r2SCAN gives Al24SnGe4TcO48 (P2, No. 3) (remark: the magnetic order is undecided) a largest atomic moment of 1.70 μB, a magnetisation of 0.04 T and a lead of parallel spins over the best other order of 0.0 meV per magnetic atom.
r2SCAN+U predicts that PrFeGe2O7 (P21/c, No. 14) (remark: 4f moments left out) has a largest atomic moment of 3.91 μB, a magnetisation of 0.00 T and a lead of parallel spins over the best other order of -5 meV per magnetic atom.
r2SCAN predicts that Sr2Ca3Cr2O7 (Immm, No. 71) has a largest atomic moment of 2.62 μB, a magnetisation of 0.00 T and a lead of parallel spins over the best other order of -330 meV per magnetic atom.
r2SCAN predicts that HfMn2 (P63/mmc) has a largest atomic moment of 3.19 μB, a magnetisation of 0.00 T and a size of the spin polarisation at Fermi level of 0.00 %.
HSE06 predicts that KLaMnWO6 (P21, No. 4) has a largest atomic moment of 4.20 μB, a magnetisation of 0.00 T and a lead of parallel spins over the best other order of -5 meV per magnetic atom.
r2SCAN gives La3GdW6O23F (P1, No. 1) (remark: the magnetic order is undecided) a largest atomic moment of 6.88 μB, a magnetisation of 0.19 T and a lead of parallel spins over the best other order of -1 meV per magnetic atom.
r2SCAN+U+rVV10 predicts that V4O9 (C2/m, No. 12) (remark: the magnetic order is undecided) has a largest atomic moment of 0.72 μB, a magnetisation of 0.15 T, a size of the spin polarisation at Fermi level of 100 % and a lead of parallel spins over the best other order of 0.0 meV per magnetic atom.
r2SCAN predicts that Ti2CuHg (P4mm, No. 99) has a largest atomic moment of 1.02 μB, a magnetisation of 0.02 T, a size of the spin polarisation at Fermi level of 4 % and a lead of parallel spins over the best other order of -10.1 meV per magnetic atom.
r2SCAN predicts that Li7BaCo10Al12 (Amm2, No. 38) has a largest atomic moment of 0.74 μB, a magnetisation of 0.00 T and a size of the spin polarisation at Fermi level of 0.00 %.
r2SCAN gives YTi2O4 (Cmcm, No. 63) a largest atomic moment of 0.22 μB, a magnetisation of 0.00 T and a lead of parallel spins over the best other order of -26 meV per magnetic atom.
r2SCAN predicts that UNi2Zn3 (Imm2, No. 44) has a largest atomic moment of 2.18 μB, a magnetisation of 0.00 T, a size of the spin polarisation at Fermi level of 0.00 % and a lead of parallel spins over the best other order of -40 meV per magnetic atom.
r2SCAN+U gives B1 manganese(II) oxide a largest atomic moment of 4.25 μB, a magnetisation of 0.00 T and a lead of parallel spins over the best other order of -71 meV per magnetic atom. Experimentally, it has an ordered moment of 4.61 μB (for Mn, at 2 K, by neutron diffraction, on a powder).
r2SCAN gives Y3Co (Pnma) a largest atomic moment of 0.99 μB, a magnetisation of 0.00 T, a size of the spin polarisation at Fermi level of 0.00 % and a lead of parallel spins over the best other order of -19 meV per magnetic atom.
r2SCAN+U predicts that NaFe(CO3)(SeO3) (R3, No. 146) has a largest atomic moment of 4.02 μB, a magnetisation of 0.00 T and a lead of parallel spins over the best other order of -12 meV per magnetic atom.
r2SCAN+rVV10 gives LiY2FeO6 (P21/c) a largest atomic moment of 2.36 μB, a magnetisation of 0.00 T and a lead of parallel spins over the best other order of -6 meV per magnetic atom.
r2SCAN predicts that Mn3GaGe4 (P-4n2, No. 118) (remark: the magnetic order is undecided) has a largest atomic moment of 3.26 μB, a magnetisation of 0.02 T, a size of the spin polarisation at Fermi level of 8 % and a lead of parallel spins over the best other order of -136 meV per magnetic atom.
r2SCAN+rVV10 gives Rb12Na5MoBi5Cl (Amm2, No. 38) (remark: the magnetic order is undecided) a largest atomic moment of 3.10 μB, a magnetisation of 0.06 T and a lead of parallel spins over the best other order of -1 meV per magnetic atom.
r2SCAN predicts that Ta2W2Co2PbSn (Pmma, No. 51) has a largest atomic moment of 1.33 μB, a magnetisation of 0.00 T, a size of the spin polarisation at Fermi level of 0.00 % and a lead of parallel spins over the best other order of -6 meV per magnetic atom.
r2SCAN predicts that Ce8BiTh3O24 (P-3m1) (remark: the magnetic order is undecided) has a largest atomic moment of 0.13 μB and a magnetisation of 0.02 T.
r2SCAN+U predicts that Ni29Ir2O32 (C2/m, No. 12) has a largest atomic moment of 1.67 μB, a magnetisation of 0.12 T and a lead of parallel spins over the best other order of -96 meV per magnetic atom.
r2SCAN predicts that La2RuN3 (Immm, No. 71) has a largest atomic moment of 0.99 μB, a magnetisation of 0.00 T, a size of the spin polarisation at Fermi level of 0.00 % and a lead of parallel spins over the best other order of -85 meV per magnetic atom.
r2SCAN gives Y2AlSi (P21/m) a largest atomic moment of 0.11 μB, a magnetisation of 0.00 T, a size of the spin polarisation at Fermi level of 0.00 % and a lead of parallel spins over the best other order of -7 meV per magnetic atom.
r2SCAN gives FeCoSb (I4/m, No. 87) a largest atomic moment of 2.84 μB, a magnetisation of 0.96 T, a size of the spin polarisation at Fermi level of 23 % and a lead of parallel spins over the best other order of 44 meV per magnetic atom.
r2SCANh predicts that Zn2NiFe3O8 (C2/m, No. 12) has a largest atomic moment of 3.99 μB, a magnetisation of 0.00 T and a lead of parallel spins over the best other order of -8 meV per magnetic atom.
r2SCAN+U predicts that KVO2 (C2/m, No. 12) has a largest atomic moment of 1.53 μB, a magnetisation of 0.00 T and a lead of parallel spins over the best other order of -15 meV per magnetic atom.
r2SCAN gives VCo2 (P42/mnm, No. 136) a largest atomic moment of 1.74 μB, a magnetisation of 0.73 T, a size of the spin polarisation at Fermi level of 36 % and a lead of parallel spins over the best other order of 12 meV per magnetic atom.
r2SCAN gives Ba2CuNbO6 (Fm-3m) a largest atomic moment of 0.97 μB, a magnetisation of 0.00 T and a lead of parallel spins over the best other order of -107 meV per magnetic atom.
r2SCAN predicts that manganese(II) hexacyanoferrate(II) (P-31m, No. 162) has a largest atomic moment of 4.22 μB, a magnetisation of 0.00 T and a lead of parallel spins over the best other order of -9 meV per magnetic atom.
PBEsol predicts that Sc3ZrC3 (I4132, No. 214) (remark: the magnetic order is undecided) has a largest atomic moment of 0.06 μB, a magnetisation of 0.10 T and a size of the spin polarisation at Fermi level of 36 %.
r2SCAN predicts that NaO (R-3m) (remark: the magnetic order is undecided) has a largest atomic moment of 0.98 μB, a magnetisation of 0.46 T, a size of the spin polarisation at Fermi level of 100 % and a lead of parallel spins over the best other order of 0.0 meV per magnetic atom.
r2SCAN+rVV10 predicts that CrSi2N4 (P63/mmc, No. 194) has a largest atomic moment of 1.03 μB, a magnetisation of 0.00 T and a lead of parallel spins over the best other order of -55.5 meV per magnetic atom.
r2SCAN gives Ba2CuUO6 (I4/m, No. 87) a largest atomic moment of 0.64 μB, a magnetisation of 0.00 T and a lead of parallel spins over the best other order of -2 meV per magnetic atom.